First-principles data

Compound & Space group & Case & Method & Remark & Highest phonon wavenumber at q = 0 (without LO–TO splitting) [cm⁻¹] & experiment \\
\hline
BaZrN2 & P4/nmm & at 12 GPa & BLYP & without LO-TO splitting & 734 & - \\
BaRaCaSeO6 & F-43m & on the lattice of BaRaCaTeO6 & PBEsol+D3(BJ) & without LO-TO splitting & 648 & - \\
Mo2W2Se7S & Cm & -1.5% uniaxial strain along [001] & GFN1-xTB (tight binding) & doubtful: it relaxed to a cell whose proportions differ from the given one's by over 8%; without LO-TO splitting & 354 & - \\
BaAuCuGe2 & I-4m2 & - & DFT (PBEsol) & without LO-TO splitting & 191 & - \\
iron chromium sulfide (FeCr₂S₄) & C2/m, No. 12 & under 12 GPa & PET-OMat-S (machine-learned potential) & without LO-TO splitting & 461 & FeCr2S4 (cubic spinel, Fd-3m) at ambient pressure: highest zone-centre phonon = 380 cm⁻¹ (single crystal, FIR reflectivity) \\
scandium bismuth oxide (ScBiO₃) & Cc, No. 9 & (001) biaxial strain, ε = -1.5% & PET-OMAD-S (machine-learned potential) & without LO-TO splitting & 655 & - \\
Ti-In compound Ti₅In & P6̄2m, No. 189 & (0001) biaxial strain, ε = -0.5% & HSE06 hybrid DFT & without LO-TO splitting & 277 & - \\
3R graphite (C) & - & [112̄0] axis strained uniaxially by -2% & GFN1-xTB (tight binding) & without LO-TO splitting & 1561 & unstrained C (diamond, Fd-3m): highest zone-centre phonon = 1332 cm⁻¹ (single crystal, Raman) \\
molybdenum aluminum carbide (Mo₂AlC) & R3̄m, No. 166 & constrained to the Ti₂AlC lattice & r2SCAN meta-GGA & without LO-TO splitting & 601 & - \\
Fe-Pt compound Fe₂Pt₃ & I4/mmm, No. 139 & constrained to the Fe₂Ni₃ lattice & MACE-MPA-0 (machine-learned potential) & without LO-TO splitting & 386 & - \\
K₄BaSnSe₂Te₂ & Pm, No. 6 & - & PET-OMat-S+D3(BJ) (machine-learned potential) & without LO-TO splitting & 224 & - \\
Zr₄BN₃ & Pm3̄m, No. 221 & - & HSE06 hybrid DFT & without LO-TO splitting & 588 & - \\
full-Heusler Sr₂AuBi & - & - & PET-OMAD-S (machine-learned potential) & without LO-TO splitting & 118 & - \\
MgPt2In & I4/mmm & - & MACE-MPA-0 (machine-learned potential) & without LO-TO splitting & 248 & - \\
Cu-Al compound CuAl & Pm3̄m, No. 221 & - & BEEF-vdW & without LO-TO splitting & 241 & - \\
AlPbO3 & P-31m & - & DFT (PBEsol) & without LO-TO splitting & 663 & - \\